Formula & Space group & Case & Method & Remark & net magnetization [μB/atom] & measured \\
\hline
Tl3MnCl5 & I4/mcm & - & mTASK & - & 0.56 & - \\
Co4GeSi & P4/mmm & - & MS-B86bl & - & 0.34 & - \\
Sr4TiCoO8 & Cmmm & P = 8 GPa & HSE06 & - & 0.07 & - \\
CmCl3 & P63/m & under +2.4% shear between [11-20] and [1-100] & PBEsol & - & 1.75 & - \\
IrCu2Ni & I4/mmm & (100) in-plane biaxial strain of -2.4% & N12 & - & 0.14 & - \\
Fe5Si & P-62m & +1% biaxial strain in the (0001) plane, other dimensions held & PBEsol & - & 0.74 & - \\
PuGe3 & Pm-3m & - & HISS & not the ground state & 1.22 & - \\
Pu2O2S & P-3m1 & +0.8% uniaxial strain along [0001] & r²SCAN & - & 2.00 & - \\
ZrMnNi6 & P4/mmm & - & PBEsol+SOC & - & 0.54 & - \\
Mo3Se2S2 & C2/m & keeping the Bi3Se2S2 lattice & SCAN+rVV10 & - & 1.43 & - \\
MgCrF5 & C2/c & UUDD spin arrangement & r²SCAN & - & 0.00 & - \\
Y2MnCuSi4 & Amm2 & - & r²SCAN & - & 0.32 & - \\
UPdSn & P63/mmc & - & HISS & - & 1.03 & - \\
MnMoIr6 & P-6m2 & ↑↑↓ spin order & rMS-RPBEl & - & 0.12 & - \\
URh2Si2 & I4/mmm & (110) in-plane biaxial strain of +3.6% & r²SCAN & - & 0.00 & - \\
Co4Pd4Pt5 & I4/m & - & r²SCAN & - & 0.92 & - \\
CoPt & R-3m & at 10 GPa & r2SCAN-L & - & 1.05 & CoPt (tetragonal, P4/mmm) at ambient pressure: saturation moment per atom 1.18 μB \\
ErOH & F-43m & - & PBEsol+U+SOC & - & 0.95 & - \\
Sr2FeTaO6 & P4/mmm & (001) in-plane biaxial strain of +3% & PBEsol & - & 0.37 & - \\
CaRuPb2O6 & R-3 & R-3 order with 57% unlike pairs & r2SCAN+rVV10 & - & 0.20 & - \\
CaFe2O4-type NaTi2O4 & - & - & PBEsol+SOC & - & 0.14 & - \\
PuSi & Fm-3m & - & r²SCAN & not the ground state & 2.45 & PuSi (Pnma): saturation moment per atom 0.165 μB (saturation magnetisation) \\
BaMo2O4 & I41/amd & - & SCAN+rVV10 & - & 0.00 & - \\
Cr2Fe & P-3m1 & - & LDA (VWN) & - & 0.65 & - \\
CoPd3 & R-3m & - & r²SCAN & - & 0.75 & CoPd3 (phase not stated): saturation moment per atom 0.85 μB (extrapolated to 0 K and infinite field, magnetic induction) \\
La2NiPtO6 & C2/m & 120° spin-spiral state & WC & - & 0.00 & - \\
Rb3MnH6 & Fm-3m & - & HSEsol & - & 0.20 & - \\
CoIrNi2Cu2 & C2/m & - & LDA & - & 0.44 & - \\
Hf5CrN6 & C2/m & - & HSE06 & not the ground state & 0.23 & - \\
hcp Ni & - & (10-10) in-plane biaxial strain of -3% & r²SCAN & - & 0.72 & unstrained Ni (fcc, Fm-3m): saturation moment per atom 0.6 μB \\
C12H12Br2Cl2CuN2 & P-1 & (001) in-plane biaxial strain of +3% & HSE06+D3 & - & 0.03 & - \\
Fe3Cu & P63/mmc & - & HSE06 & - & 2.12 & - \\